Computed values

At the r2SCANh, of the electrons alone, at long wavelengths level, La₂O₉W₂ in P-1, No. 2 shows a linear birefringence of 0.157 and a refractive index of 2.079. At the HSEsol, of the electrons alone, at long wavelengths level, ordered Mg₀.₈Zn₀.₂Se in R3m, No. 160 shows a linear birefringence of 0.025 and a refractive index of 2.151. At the r2SCAN0, of the electrons alone, at long wavelengths level, Ca₂K₃O₆Sb in C2/m, No. 12 shows a linear birefringence of 0.049 and a refractive index of 1.705. At the r2SCAN0, of the electrons alone, at long wavelengths level, zinc aluminate spinel shows a linear birefringence of 0.000 and a refractive index of 1.739. Experimentally, it has a refractive index of 1.805 (at 589 nm). According to HSE06, of the electrons alone, at long wavelengths, Ga₂O₆Sr₃ in R-3, No. 148 has a linear birefringence of 0.014 and a refractive index of 1.751. At the HSE06, of the electrons alone, at long wavelengths level, BaO₂Sn in P2₁/c, No. 14 shows a linear birefringence of 0.100 and a refractive index of 2.193. According to r2SCANh, of the electrons alone, at long wavelengths, ordered CuIn₀.₅Al₀.₅S₂ in I-4, No. 82 has a linear birefringence of 0.009 and a refractive index of 2.492. At the r2SCAN, of the electrons alone, at long wavelengths level, Dy2MgTiO6 in P21/c shows a linear birefringence of 0.051 and a refractive index of 2.119. According to HSE06, of the electrons alone, at long wavelengths, CdGeTe₄Tl₂ in I-42m, No. 121 has a linear birefringence of 0.085 and a refractive index of 3.210. According to r2SCAN, of the electrons alone, at long wavelengths, SnV4O12 in C2 has a linear birefringence of 0.226 and a refractive index of 1.945. At the r2SCAN, of the electrons alone, at long wavelengths level, ordered PtSe₀.₂₅S₀.₇₅ in I-42m, No. 121 shows a linear birefringence of 0.811 and a refractive index of 3.641. At the HSE06, of the electrons alone, at long wavelengths level, stannite-type CZGS shows a linear birefringence of 0.090 and a refractive index of 2.542. Measurements on Cu2ZnGeS4 (phase not stated) find a refractive index of 2.65 (at 886 nm, at photon energy 1.4 eV). According to HSE06, of the electrons alone, at long wavelengths, potassium perbromate in I4₁/a, No. 88 has a linear birefringence of 0.003 and a refractive index of 1.496. According to HSEsol, of the electrons alone, at long wavelengths, CdAuO2 in P-1 has a linear birefringence of 0.286 and a refractive index of 2.382. At the r2SCANh, of the electrons alone, at long wavelengths level, LiCaAlN2 in P21/c shows a linear birefringence of 0.072 and a refractive index of 2.145. According to r2SCAN, of the electrons alone, at long wavelengths, wolframite-type MgWO4 in P2/c has a linear birefringence of 0.210 and a refractive index of 2.025. In experiments on it, the refractive index is 2.0478 (at 633 nm, middle principal value, prism coupler). According to r2SCANh, of the electrons alone, at long wavelengths, MoO₆Sc₂ in P321, No. 150 has a linear birefringence of 0.089 and a refractive index of 2.240. According to r2SCAN, of the electrons alone, at long wavelengths, Sr2PbO4-type cadmium orthostannate has a linear birefringence of 0.019 and a refractive index of 2.173. At the r2SCANh, of the electrons alone, at long wavelengths level, strontium indate in P6₃, No. 173 shows a linear birefringence of 0.085 and a refractive index of 1.880. At the r2SCAN, of the electrons alone, at long wavelengths level, Ag2CuAsS4 in Pmn21 shows a linear birefringence of 0.204 and a refractive index of 3.067. At the r2SCAN, of the electrons alone, at long wavelengths level, Na3GaS3 in P21/c shows a linear birefringence of 0.035 and a refractive index of 1.914. At the HSE06, on the structure from r2SCAN, of the electrons alone, at long wavelengths level, CsGdO₃Zn in Cmcm, No. 63 shows a linear birefringence of 0.148 and a refractive index of 1.822. At the r2SCAN, of the electrons alone, at long wavelengths level, VSbO5 in Cc shows a linear birefringence of 0.213 and a refractive index of 2.102. At the r2SCAN, of the electrons alone, at long wavelengths level, AsBi₃Te₆ in R3m, No. 160 shows a linear birefringence of 1.197 and a refractive index of 5.411. According to r2SCANh, of the electrons alone, at long wavelengths, B₃Ca₅FO₉ in Cm, No. 8 has a linear birefringence of 0.049 and a refractive index of 1.645. As measured, it has a size of the birefringence of 0.053 (single crystal, at 589 nm). According to r2SCAN, of the electrons alone, at long wavelengths, O₇P₂Sb in P2₁/c, No. 14 has a linear birefringence of 0.029 and a refractive index of 1.719. According to r2SCANh, of the electrons alone, at long wavelengths, InGaN2 in I-42d has a linear birefringence of 0.016 and a refractive index of 2.508. According to r2SCAN, of the electrons alone, at long wavelengths, defect chalcopyrite zinc gallium telluride has a linear birefringence of 0.032 and a refractive index of 2.988. At the HSE06, on the structure from r2SCAN+U, of the electrons alone, at long wavelengths level, Ni₉O₁₀Zn in P-1, No. 2 shows a linear birefringence of 0.005 and a refractive index of 2.240. According to r2SCANh, of the electrons alone, at long wavelengths, Sc2Ti2O7 in P-1 has a linear birefringence of 0.102 and a refractive index of 2.225. At the r2SCAN+U, of the electrons alone, at long wavelengths level, CsBaCoF6 in F-43m shows a linear birefringence of 0.000 and a refractive index of 1.568. At the PBE0, of the electrons alone, at long wavelengths level, Dy₂O₄Sr in Pnma, No. 62 shows a linear birefringence of 0.047 and a refractive index of 1.925.